formula; symmetry; case; functional; remark; result; measured
PbZnSSe; R3m; -; HSE06; -; "density 5.646 g/cm³; mean distance to the nearest neighbour 2.558 Å; lattice constant a 3.997 Å; lattice constant c 73.38 Å; mean distance from the Pb site to its 4 nearest neighbours 2.935 Å"; -
AsSeF; P6_3mc; -; WC; -; formation energy -0.93 eV/atom; -
ScHfCu4Ga2; P4/mmm; -; MACE-MPA-0 (machine-learned potential); -; formation energy -0.16 eV/atom; -
BaHgPb; P6_3/mmc; -; SG4; -; formation energy -0.51 eV/atom; -
Co4Al3Si; P4/mmm; at 10 GPa; AM05; -; "density of states within about 0.2 eV of the Fermi level 0.568 states/eV per atom; spin polarisation near the Fermi level 11.06 %; largest spin moment on one atom 0.363 μB"; -
NiCo4Ga3; P4/mmm; -; PET-OMat-S (machine-learned potential); -; "shear modulus (Hill average) 60.75 GPa; Young's modulus (Hill average) 163.1 GPa; elastic constant C11 199.6 GPa; elastic constant C12 162.8 GPa; elastic constant C13 152.5 GPa; elastic constant C33 216.6 GPa"; -
Cd2Hg3S2Se3; Cm; -2.4% biaxial strain in the (100) plane; N12; -; "energy relative to the unstrained cell 7.785 meV/atom; mean in-plane stress, positive in tension -1.769 GPa"; -
C26H18N4Ni; Cmc2_1; at 4.5 GPa; DD-RSH-CAM; -; calculated smallest direct gap 2.462 eV; -
Zn3AsCl2Br; Pm; -; MACE-MPA-0 (machine-learned potential); without LO-TO splitting; highest zone-center phonon frequency 261 cm-1; -
In3GaTeSe2S; P2/m; +0.75% shear strain between [100] and [010]; HSE06+D3; -; "calculated smallest direct gap 1.192 eV; energy relative to the unstrained cell 0.126 meV/atom; shear stress 0.185 GPa"; -
TaNi4Al3; P4/mmm; -; PBEsol; -; lowest optical phonon at the zone centre (negative if imaginary) 93.82 cm⁻¹; -
Ti4SnN2; Cmcm; -; PBEsol; -; calculated band gap 0.00 eV; -
WInO4; Cmmm; -2% uniaxial strain along [010]; MACE-MPA-0 (machine-learned potential); -; "energy relative to the unstrained cell 3.781 meV/atom; uniaxial stress, positive in tension -4.878 GPa"; -
K3BAs2; C2/c; -; HSE06; -; volume 31.6 Å³/atom; -
Mn2CoIn; F-43m; -; RPA@PBEsol; doubtful: it includes the strain energy of another functional's geometry; formation energy 0.04 eV/atom; -
NaGaS2; I-42d; -; r2SCAN; -; "hole mass (harmonic mean over directions) 0.685 m_e; shear modulus (Hill average) 12.30 GPa; Young's modulus (Hill average) 33.36 GPa; elastic constant C11 83.00 GPa; elastic constant C12 30.47 GPa"; -
ZrRhGa; P-62m; -; vdW-DF-C09; -; volume 16.7 Å³/atom; -
Al3In3Sb4As2; P3m1; -; PET-OMat-S (machine-learned potential); -; "elastic constant C44 21.30 GPa; Poisson's ratio (Hill average) 0.279; Vickers hardness (empirical estimate) 3.537 GPa; longitudinal speed of sound in a polycrystal 4.011 km/s; transverse speed of sound in a polycrystal 2.221 km/s; elastic Debye temperature 234.6 K"; -
Ba2BiTaO6; C2/m; +1.5% biaxial strain in the (010) plane; HSE06; -; volume 16.0 Å³/atom; -
vanadium monotelluride (VTe); Cmcm; -2% biaxial strain in the (001) plane; PBEsol; -; "lattice constant a 4.107 Å; lattice constant b 7.044 Å; lattice constant c 5.693 Å; density 7.202 g/cm³; mean distance to the nearest neighbour 2.754 Å; strain normal to the (001) plane 3.805 %"; -
V5Fe; Cmmm; -; HSE06; without LO-TO splitting; highest zone-center phonon frequency 329 cm-1; -
SnHgSe2; Cm; -; r2SCAN; -; mean distance from the Sn site to its 4 nearest neighbours 2.773 Å; -
Au3NbTe4; P-42m; -; rSCAN; doubtful: it includes the strain energy of another functional's geometry; formation energy -0.13 eV/atom; -
BaScGeF; P4/nmm; -; SG4; doubtful; hole mass (harmonic mean over directions) 0.981 m_e; -
Hf3VO8; P-4m2; -; r2SCAN; -; "density 9.381 g/cm³; mean distance to the nearest neighbour 2.013 Å; lattice constant a 3.509 Å; lattice constant c 10.27 Å; mean distance from the V site to its 8 nearest neighbours 2.145 Å"; -
NiZn7; Fm-3m; -2.4% biaxial strain in the (111) plane; r2SCAN; -; calculated band gap 0.00 eV; -
HfTi3C3Si; R3m; -0.5% uniaxial strain along [0001]; HSE06; -; volume 12.1 Å³/atom; -
La3LuCo4Sn2; Amm2; at 1.5 GPa; PBEsol; -; "longest distance from Sn to its first shell of neighbours 3.335 Å; change in volume -1.768 %"; -
SrIn2SnO6; R-3; +0.5% biaxial strain in the (0001) plane; HSE06; -; mean electron effective mass 0.34 m_e; -
VSi4C5; R3m; -; PBEsol; -; formation energy -0.12 eV/atom; -
HfZrCu2Ga2; P-6m2; +1% uniaxial strain along [0001], other dimensions held; HSE06; -; calculated band gap 0.00 eV; -
C10H4N2S2; P2_1/c; +3% biaxial strain in the (010) plane; r2SCAN+D3(BJ); -; volume 12.6 Å³/atom; unstrained C10H4N2S2 (P21/c): volume = 12.86 Å³/atom (293 K, diffraction)